Computed values

## LiI (Fm-3m)
r2SCAN0 results
remark: without LO-TO splitting
highest Γ-point phonon frequency: 123 cm⁻¹
observed: LiI (Fm-3m): highest zone-centre phonon 144 cm⁻¹ (film, far-infrared transmission)